{"compound": "Mo₂Ru₂CN₃", "space_group": "#156", "system": "P = 8 GPa", "method": "PET-OMAD-S (machine-learned potential)", "V/N [Å³ per atom]": 9.8}
{"compound": "Re₂FeB₂", "space_group": "#127", "method": "SevenNet-0 (machine-learned potential)", "remark": "doubtful: it relaxed to a cell whose proportions differ from the given one's by over 8%", "V/N [Å³ per atom]": 10.0}
{"compound": "ordered Sn₀.₂Si₀.₈C", "space_group": "#82", "system": "P = 12 GPa", "method": "GGA-PBEsol", "relative change in volume ΔV/V_0 [%]": -5.200}
{"compound": "ordered Ga₀.₅Al₁.₅O₃", "space_group": "#146", "method": "PBE0@PBE", "calculated band gap E_g [eV]": 7.40, "observed": "Ga0.5Al1.5O3 (alloy, R-3c): band gap = 7.88 eV (film, XPS energy-loss onset)"}